compound, symmetry, system, functional, volume [Å3/atom], expt.
orthorhombic Sn2AgNi2Pd, No. 65, biaxially strained by +1.6% in the (100) plane, HSE12s, 17.9, -
rhombohedral Zn3PbSTe3, No. 160, -, HISS, 29.5, -
V4S3O3, C2, -, r2SCAN, 14.4, -
tetragonal ZnIrNb2, No. 123, -, r2SCAN, 16.0, -
tetragonal Ru2YMg2, No. 139, -, PBEsol, 19.4, -
chalcopyrite copper aluminum disulfide, -, -, LDA, 17.6, volume = 18.57 Å³/atom (diffraction)
Ga3AlPAs3, Pmm2, +0.75% uniaxial strain along [010], GFN1-xTB (tight binding), 23.2, -
tetragonal MoNbTi3Ge3, No. 99, -, PBEsol, 15.9, -
cubic GaIrRuV, No. 216, external pressure of 3 GPa, LDA, 13.0, -
orthorhombic IrNb, No. 65, -, HSE12s, 15.6, IrNb (P4/mmm): volume = 15.67 Å³/atom (diffraction)
orthorhombic InAlGa2P4, No. 38, -, PBEsol, 21.5, -
orthorhombic La2MgSc, No. 25, -, HSEsol, 29.5, -
cubic LiRu2W, No. 225, -, r2SCAN, 13.5, -
orthorhombic Ag4HfMg, No. 65, -, r2SCAN, 18.0, -
tetragonal AgRhMg4, No. 123, -, PBEsol, 17.8, -
monoclinic PtBa4P, No. 10, biaxially strained by +0.5% in the (010) plane, HSE06, 49.2, -
cubic hafnium disulfide, No. 205, -, rVV10, 21.1, -
monoclinic GaNaAs, No. 12, external pressure of 6 GPa, LDA, 19.7, -
Sc2S3, Pbcn, -, r2SCAN, 20.5, -
tetragonal SrCsH2F, No. 123, external pressure of 1 GPa, BEEF-vdW, 22.8, -
orthorhombic LuMgNO, No. 51, -, rev-vdW-DF2, 13.7, -
TiSnO4, I-4m2, +4.5% biaxial strain in the (001) plane, PBEsol, 13.2, -
tetragonal Ga2AuSc3, No. 123, -, PBEsol, 18.5, -
rhombohedral CdAu3Sc4, No. 166, external pressure of 3 GPa, r2SCAN+D3(BJ)-ATM, 19.2, -